{"formula": "Ca₂PtAsTe", "sg": "P6₃/mmc, #194", "xc": "r²SCAN", "volume [Å³ per atom]": 25.4}
{"formula": "HgNb₇S₁₆", "sg": "P2/c, #13", "xc": "r2SCAN+rVV10", "volume [Å³ per atom]": 19.9}
{"formula": "GaB3As4", "sg": "I-42m", "xc": "r2SCAN+rVV10", "volume [Å³ per atom]": 15.6}
{"formula": "PrWN₃", "sg": "R3c, #161", "xc": "r²SCAN", "volume [Å³ per atom]": 12.8}
{"formula": "Na₃ScCl₆", "sg": "C2/m, #12", "case": "non-spin-polarized", "xc": "r2SCAN+rVV10", "volume [Å³ per atom]": 23.9}
{"formula": "Y11Ga20SbO48", "sg": "C2", "xc": "r2SCANh", "volume [Å³ per atom]": 11.5}
{"formula": "Zr₆CoAl₂", "sg": "P6̄2m, #189", "xc": "r²SCAN", "volume [Å³ per atom]": 20.2}
{"formula": "Ti₃₂CuC₂₈", "sg": "R32, #155", "xc": "r²SCAN", "volume [Å³ per atom]": 10.9}
{"formula": "Ta₂Se", "sg": "P4/ncc, #130", "xc": "r2SCAN+rVV10", "volume [Å³ per atom]": 19.6, "experiment": "Ta2Se (P4/nmm): volume 18.67 Å³/atom (diffraction)"}
{"formula": "CaHf₄O₉", "sg": "I4̄, #82", "xc": "r²SCAN", "volume [Å³ per atom]": 11.8}
{"formula": "MoPd₂₅Sn₆", "sg": "Pm3̄m, #221", "xc": "r²SCAN", "volume [Å³ per atom]": 15.7}
{"formula": "SrLaMnSbO₆", "sg": "Pc, #7", "xc": "r2SCAN+U", "volume [Å³ per atom]": 13.3}
{"formula": "CuF2", "sg": "Cmc21", "xc": "HSE06+D3", "volume [Å³ per atom]": 12.3, "experiment": "CuF2 (P21/c): volume 11.45 Å³/atom (diffraction)"}
{"formula": "Al2GeO5", "sg": "P-1", "xc": "r²SCAN", "volume [Å³ per atom]": 9.0}
{"formula": "Y8Ge5Sb", "sg": "I-4", "xc": "r2SCAN+rVV10", "volume [Å³ per atom]": 25.0}
{"formula": "Zn₃N₂", "sg": "R3̄m, #166", "xc": "r²SCAN", "volume [Å³ per atom]": 12.9}
{"formula": "chalcopyrite CdSiAs2", "sg": "I-42d", "xc": "HSE", "volume [Å³ per atom]": 24.0}
{"formula": "Mn₂Pt₂Cu₃", "sg": "C2/m, #12", "xc": "r²SCAN", "volume [Å³ per atom]": 13.5}
{"formula": "Y₅Bi₄Se", "sg": "I4/m, #87", "xc": "r2SCAN+rVV10", "volume [Å³ per atom]": 29.7}
{"formula": "LiBaAs", "sg": "P6̄m2, #187", "xc": "r²SCAN", "volume [Å³ per atom]": 27.2}
{"formula": "Ca₃Ga₂Sn₃O₁₂", "sg": "I4₁/acd, #142", "xc": "r²SCAN", "volume [Å³ per atom]": 12.8}
{"formula": "zeta-V₂O₅", "sg": "C2/m, #12", "xc": "r2SCANh", "volume [Å³ per atom]": 12.4, "experiment": "V2O5 (Pmmn): volume 12.65 Å³/atom (diffraction)"}
{"formula": "Rh2CoGa", "sg": "Fm-3m", "xc": "r²SCAN", "volume [Å³ per atom]": 13.1}
{"formula": "Ti₃C₂As", "sg": "P6₃/mmc, #194", "xc": "GGA-PBEsol", "volume [Å³ per atom]": 11.9}
{"formula": "Ca₁₀CoCr₉O₄₀", "sg": "I4̄m2, #119", "xc": "r2SCAN+U", "volume [Å³ per atom]": 13.6}
{"formula": "LaIr3", "sg": "R-3m", "xc": "r²SCAN", "volume [Å³ per atom]": 18.5}
{"formula": "CaY8Mn7O24", "sg": "P-1", "xc": "r2SCAN+U", "volume [Å³ per atom]": 11.5}
{"formula": "PbY₂ThTe₆", "sg": "C2/m, #12", "xc": "r2SCAN+rVV10", "volume [Å³ per atom]": 36.4}
{"formula": "monoclinic Nb₆C₅", "xc": "r²SCAN", "volume [Å³ per atom]": 12.2, "experiment": "volume 12.00 Å³/atom (diffraction)"}
{"formula": "BaSc₄Ru₄", "sg": "I4/mmm, #139", "xc": "r²SCAN", "volume [Å³ per atom]": 20.0}
{"formula": "GaAl₁₂", "sg": "R3̄, #148", "xc": "r²SCAN", "volume [Å³ per atom]": 16.0}
{"formula": "TlBa₂ReO₆", "sg": "P2₁/c, #14", "xc": "r²SCAN", "volume [Å³ per atom]": 16.6}